Simulation summary

We ran LDA on TiPt$_{2}$S$_{3}$Se$_{3}$ (Cm, No. 8) and found that its calculated E$_{g}$ is 0.4 eV.
We ran r2SCAN0 on As$_{2}$Te$_{5}$ (Fdd2, No. 43) and found that its calculated E$_{g}$ is 1.6 eV.
We ran r²SCAN on SrPb$_{5}$Te$_{6}$ (strontium lead telluride) (C2/m, No. 12) (on the lattice of SrCa5Te6) and found that its calculated E$_{g}$ is 1.3 eV.
We ran HSE06 on ordered Ta$_{0.5}$Nb$_{0.5}$Mo$_{5}$ (C2/m, No. 12) and found that its calculated E$_{g}$ is 0.0 eV.
When RbMgCuSe$_{2}$ (rubidium magnesium copper selenide) (Cmme, No. 67) is calculated with PBEsol, the calculated E$_{g}$ is 2.1 eV.
When ScGaAl$_{2}$N$_{4}$ (scandium gallium aluminum nitride) (P3m1, No. 156) (-1% uniaxial strain along [0001]) is calculated with LDA, the calculated E$_{g}$ is 3.0 eV.
When AuGaSe$_{2}$ (gold gallium selenide) (R-3m, No. 166) (on the lattice of AuAlSe2) is calculated with M06-SX, the calculated E$_{g}$ is 1.1 eV.
We ran HSE06 on Sr$_{3}$Mg$_{2}$Cu$_{2}$As$_{4}$ (strontium magnesium copper arsenide) (P-3m1, No. 164) and found that its calculated E$_{g}$ is 1.1 eV.
When Ba$_{2}$CdB$_{2}$O$_{6}$ (C2/m, No. 12) (+3% uniaxial strain along [010]) is calculated with HSE06, the calculated E$_{g}$ is 5.1 eV.
We ran HSE06 on EuNi$_{2}$Si$_{2}$ (europium nickel silicide) (I4/mmm, No. 139) and found that its calculated E$_{g}$ is 0.0 eV.
When ordered Hf$_{0.5}$Zr$_{0.5}$O$_{2}$ (P-4m2, No. 115) (+1.5% shear strain between [001] and [110]) is calculated with TASK, the calculated E$_{g}$ is 5.5 eV.
We ran DD-r2SCANH+SOC on GaAl$_{3}$BAs$_{5}$ (R3m, No. 160) and found that its calculated E$_{g}$ is 0.9 eV.
When unstrained ScCuO2 (3-layer polytype, R-3m) is measured, the optical gap is 3.88 eV (powder, UV-vis absorption spectra). We ran r2SCAN0 on 3R-ScCuO$_{2}$ (+1.5% biaxial strain in the (11-20) plane, other dimensions held) and found that its calculated E$_{g}$ is 4.6 eV.
When intermetallic NbCoPd (Imm2, No. 44) is calculated with PBEsol, the calculated E$_{g}$ is 0.0 eV.
When SrWO$_{3}$ (strontium tungsten oxide) (Pm-3m, No. 221) is calculated with BEEF-vdW, the calculated E$_{g}$ is 0.0 eV.
When TiTa3Si2 (Fmm2) (+1.5% biaxial strain in the (001) plane) is calculated with HSE06, the calculated E$_{g}$ is 0.0 eV.
We ran DD-RSH-CAM on Fr$_{2}$CuAgTiTe$_{4}$ (C222, No. 21) and found that its calculated E$_{g}$ is 2.2 eV.
We ran r2SCAN+D3(BJ) on B2NP (P-4m2) and found that its calculated E$_{g}$ is 1.5 eV.
When K2Cd2OSe2 (C2/m) (+3% biaxial strain in the (010) plane) is calculated with r²SCAN, the calculated E$_{g}$ is 1.6 eV.
We ran HSE06 on ordered Si$_{0.125}$Ge$_{0.875}$ (P-4m2, No. 115) and found that its calculated E$_{g}$ is 0.8 eV.
We ran HSE06 on GaAl4N5 (I-4) and found that its calculated E$_{g}$ is 4.6 eV.
Experiment gives unstrained La2Se3 (I-43d) a band gap of 2.3 eV. We ran ωB97X on La$_{2}$Se$_{3}$ (lanthanum selenide) (C2/m, No. 12) (on the lattice of Y2Se3) and found that its calculated E$_{g}$ is 6.3 eV.
Measurements on Zr2Ir (I4/mcm) find a band gap of 0 eV (a metal, no gap). We ran GAM on intermetallic Zr$_{2}$Ir (I4/mcm, No. 140) and found that its calculated E$_{g}$ is 0.0 eV.
We ran evGW0@PBEsol on BaSr$_{2}$Y$_{4}$O$_{9}$ (barium strontium yttrium oxide) (R3, No. 146) and found that its calculated E$_{g}$ is 5.1 eV.
We ran PBEsol on SrC2 (C2/m) and found that its calculated E$_{g}$ is 2.3 eV.
We ran HSE06 on Y2ZrP3 (I4/mmm) and found that its calculated E$_{g}$ is 0.0 eV.
When Hg$_{2}$MgZn$_{3}$S$_{6}$ (mercury magnesium zinc sulfide) (Cm, No. 8) is calculated with HSE06, the calculated E$_{g}$ is 1.9 eV.
When CsLaO$_{2}$ (cesium lanthanum oxide) (R-3m, No. 166) is calculated with LAK, the calculated E$_{g}$ is 3.0 eV.
We ran WC on LiGeN (P63mc) and found that its calculated E$_{g}$ is 1.5 eV.
We ran HSE06 on CdAgScTe$_{3}$ (cadmium silver scandium telluride) (P1, No. 1) and found that its calculated E$_{g}$ is 2.0 eV.
When intermetallic Ba$_{2}$Y$_{2}$LiAg$_{3}$ (I4mm, No. 107) (-1.5% uniaxial strain along [001]) is calculated with PBEsol, the calculated E$_{g}$ is 0.0 eV.
When Ba2ScAsS5O (I4mm) is calculated with HSE06, the calculated E$_{g}$ is 0.0 eV.